{"formula": "MoP2", "sg": "C2/m", "observed": "c = 7.472 Å (X-ray diffraction, on the paper's own axes)", "xc": "PBEsol", "lattice constant a [Å]": 8.444, "lattice constant b [Å]": 3.127, "lattice constant c [Å]": 7.450, "density [g/cm³]": 6.108, "mean distance to the nearest neighbour [Å]": 2.381, "β of the conventional cell [°]": 119.2}
{"formula": "Bi2RuFeO6", "sg": "R3", "xc": "PBE", "lattice constant a [Å]": 5.665, "lattice constant c [Å]": 13.85, "density [g/cm³]": 8.683, "mean distance to the nearest neighbour [Å]": 2.088, "shortest distance from Fe to its first shell of neighbours [Å]": 1.986, "longest distance from Fe to its first shell of neighbours [Å]": 2.185}
{"formula": "BaTiIr6Si4", "sg": "P6/mmm", "xc": "PBEsol", "lattice constant a [Å]": 5.536, "lattice constant c [Å]": 7.323, "density [g/cm³]": 12.39, "mean distance to the nearest neighbour [Å]": 2.535}
{"formula": "Na2HfMoO6", "sg": "R3", "xc": "PBEsol", "lattice constant a [Å]": 5.503, "lattice constant c [Å]": 13.62, "density [g/cm³]": 5.807, "mean distance to the nearest neighbour [Å]": 2.018, "shortest distance from Na to its first shell of neighbours [Å]": 2.390, "longest distance from Na to its first shell of neighbours [Å]": 2.406}
{"formula": "w-AlN", "observed": "a = 3.112, c = 4.981 Å (wurtzite), density 3.25 g/cm³ (hexagonal, 293 K)", "xc": "PBE", "lattice constant a [Å]": 3.132, "lattice constant c [Å]": 5.024, "density [g/cm³]": 3.189, "mean distance to the nearest neighbour [Å]": 1.904}
{"formula": "GaB5N3P3", "sg": "P-6m2", "case": "at 2 GPa", "xc": "rev-vdW-DF2", "lattice constant a [Å]": 3.023, "lattice constant c [Å]": 18.91, "density [g/cm³]": 2.871, "mean distance to the nearest neighbour [Å]": 1.749, "shortest distance from Ga to its first shell of neighbours [Å]": 1.745, "longest distance from Ga to its first shell of neighbours [Å]": 1.745}
{"formula": "SnSSe", "sg": "P63mc", "case": "biaxial ε∥ = +0.8%, (0001) plane", "xc": "PBE+D3(BJ)", "lattice constant a [Å]": 3.784, "lattice constant c [Å]": 11.69, "density [g/cm³]": 5.263, "mean distance to the nearest neighbour [Å]": 2.652, "shortest distance from Sn to its first shell of neighbours [Å]": 2.623, "longest distance from Sn to its first shell of neighbours [Å]": 2.710}
{"formula": "NaZn3B", "sg": "P6/mmm", "case": "at 6 GPa", "xc": "PBE", "lattice constant a [Å]": 5.389, "lattice constant c [Å]": 5.653, "density [g/cm³]": 5.370, "mean distance to the nearest neighbour [Å]": 2.324, "mean distance from the Na site to its first shell of neighbours [Å]": 3.031}
{"formula": "PdPtGeSi", "sg": "Pm", "case": "biaxial ε∥ = +2%, (001) plane", "xc": "PBEsol", "lattice constant a [Å]": 5.756, "lattice constant b [Å]": 3.665, "lattice constant c [Å]": 5.953, "density [g/cm³]": 10.64, "mean distance to the nearest neighbour [Å]": 2.455, "shortest distance from Pt to its first shell of neighbours [Å]": 2.426}
{"formula": "MnCoPtNi", "sg": "Pmmm", "xc": "PBEsol", "lattice constant a [Å]": 3.582, "lattice constant b [Å]": 3.611, "lattice constant c [Å]": 3.669, "density [g/cm³]": 12.87, "mean distance to the nearest neighbour [Å]": 2.543}
{"formula": "CuInSSe", "sg": "Pmm2", "case": "uniaxial [100] strain of -2.25%", "xc": "PBEsol", "lattice constant a [Å]": 3.902, "lattice constant b [Å]": 4.006, "lattice constant c [Å]": 5.691, "density [g/cm³]": 5.401, "mean distance to the nearest neighbour [Å]": 2.365, "shortest distance from Se to its first shell of neighbours [Å]": 2.410}
{"formula": "NaBiS2", "sg": "R-3m", "xc": "PBEsol", "lattice constant a [Å]": 4.014, "lattice constant c [Å]": 20.17, "density [g/cm³]": 5.241, "mean distance to the nearest neighbour [Å]": 2.841, "shortest distance from S to its first shell of neighbours [Å]": 2.819, "longest distance from S to its first shell of neighbours [Å]": 2.908}